{"compound": "GaScAl2N4", "space_group": "Pm", "method": "PBE", "ρ [g/cm^3]": 3.937, "average nearest-neighbor distance [Å]": 1.929, "unit-cell edge length a [Å]": 5.126, "b-axis length [Å]": 3.246, "lattice parameter c [Å]": 5.695, "β (conventional cell) [degrees]": 90.09}
{"compound": "wurtzite AlN", "space_group": "P63mc", "system": "(10-10) surface, 13.6 Å film", "method": "PBE", "average nearest-neighbor distance [Å]": 1.864, "film thickness measured between the outermost atomic centers [Å]": 11.69, "minimum interatomic distance [Å]": 1.779}
{"compound": "MgCdSTe", "space_group": "R3m", "system": "(11-20) surface plane, d_slab = 8.6 Å", "method": "PBEsol", "average nearest-neighbor distance [Å]": 2.509, "film thickness measured between the outermost atomic centers [Å]": 7.426, "minimum interatomic distance [Å]": 2.378}
{"compound": "YLu3O6", "space_group": "R3", "method": "MACE-MPA-0+D3(BJ) (machine-learned potential)", "cell volume per atom [Å³ per atom]": 13.6}
{"compound": "TaRu", "space_group": "R-3m", "system": "(11-20) surface plane, d_slab = 5.8 Å", "method": "LDA", "remark": "doubtful: it includes the strain energy of another functional's geometry", "surface energy γ [J/m2]": 2.63}
{"compound": "ordered Ge0.75Si0.25", "space_group": "R-3m", "method": "PBEsol", "calculated widest gap in the density of states around EF [eV]": 0.208, "calculated energy separation between the highest filled and lowest empty states [eV]": 0.208}
{"compound": "Sr2TiNbO6", "space_group": "P4/mmm", "method": "vdW-DF", "density of states within about 0.4 eV of the Fermi energy [states/eV per atom]": 0.219}
{"compound": "Ge2N2O", "space_group": "Cmc21", "system": "(010) surface plane, d_slab = 8.7 Å", "method": "PBE+D3", "remark": "doubtful: it includes the strain energy of another functional's geometry", "surface energy γ [J/m2]": 1.58}
{"compound": "rock-salt HfN", "space_group": "Fm-3m", "method": "PBEsol", "density of states within about 0.4 eV of the Fermi energy [states/eV per atom]": 0.280}
{"compound": "α-quartz GeO2", "space_group": "P3121", "system": "(0001) surface plane, d_slab = 11.6 Å", "experimental value": "bulk GeO2 (hexagonal, quartz type, P3121): band gap = 6.6 eV", "method": "HSEsol", "calculated minimum direct band gap [eV]": 5.326}
{"compound": "In2GaAlO6", "space_group": "R3", "system": "Ga-site Hg, on 1 of 4 sublattice sites", "method": "r2SCAN", "net spin magnetic moment per cell [μ_B]": 1, "maximum local spin moment [μ_B]": 0.154}
{"compound": "1T-SnS2", "system": "two-dimensional (2D) nanosheet, 5 layers thick", "experimental value": "SnS2 (P-3m1): electron affinity = 4.16 eV (single crystal, 300 K, slight surface contamination, possible band bending, XPS and IPES)", "method": "PBEsol+D3(BJ)", "electron affinity χ [eV]": 5.28}
{"compound": "chalcopyrite CuGaSe2", "space_group": "I-42d", "system": "(110) surface, 7.9 Å film", "experimental value": "CuGaSe2 (I-42d): electron affinity = 4 eV", "method": "PBEsol", "electron affinity χ [eV]": 4.02}
{"compound": "ScVAlAs", "space_group": "Pmn21", "system": "(100) surface plane, d_slab = 5.6 Å", "method": "BLYP", "calculated Eg [eV]": 0.00}
{"compound": "CsKBrI", "space_group": "Pmm2", "system": "under +1% of biaxial strain in the (100) plane (on the ordered crystal's own axes)", "method": "HSE06", "calculated widest gap in the density of states around EF [eV]": 5.111, "calculated energy separation between the highest filled and lowest empty states [eV]": 5.111}
{"compound": "PtAuIn4", "space_group": "R-3m", "method": "MACE-MPA-0 (machine-learned potential)", "formation energy per atom [eV atom⁻¹]": -0.38}
{"compound": "NiTe", "system": "(10-10)-oriented slab, ~10 Å thick, outermost Te replaced by S", "method": "PBEsol", "density of states within about 0.2 eV of the Fermi energy [states/eV per atom]": 0.658}
{"compound": "HfGeTe4", "space_group": "Cmc21", "experimental value": "a = 3.979, b = 15.953, c = 10.973 Å (290 K, diffraction, on the paper's own axes)", "method": "PBE+D3(BJ)", "unit-cell edge length a [Å]": 3.965, "b-axis length [Å]": 15.57, "lattice parameter c [Å]": 10.88}
{"compound": "Ti2HfCN2", "space_group": "Imm2", "system": "(010) surface plane, d_slab = 6.5 Å", "method": "optB88-vdW", "E_vac − EF [eV]": 3.28}
{"compound": "TiMoS2Se2", "space_group": "P3m1", "system": "neutral Mo interstitial, 24-atom cell", "method": "r2SCAN", "density of states within about 0.4 eV of the Fermi energy [states/eV per atom]": 0.365}
{"compound": "CaCdF4", "space_group": "P4/mmm", "method": "WC", "calculated widest gap in the density of states around EF [eV]": 3.929, "calculated energy separation between the highest filled and lowest empty states [eV]": 3.929}
{"compound": "Au3Bi", "space_group": "Pmmn", "system": "(100) surface plane, d_slab = 9.1 Å", "method": "PBEsol", "density of states within about 0.2 eV of the Fermi energy [states/eV per atom]": 0.373}
{"compound": "SnGeSi4", "space_group": "Imm2", "method": "r2SCAN", "remark": "doubtful: it includes the strain energy of another functional's geometry", "formation energy per atom [eV atom⁻¹]": 0.10}
{"compound": "Fe2CoPd", "space_group": "P4/mmm", "method": "SevenNet-l3i5 (machine-learned potential)", "remark": "doubtful: it relaxed to a cell whose proportions differ from the given one's by over 8%", "formation energy per atom [eV atom⁻¹]": -0.11}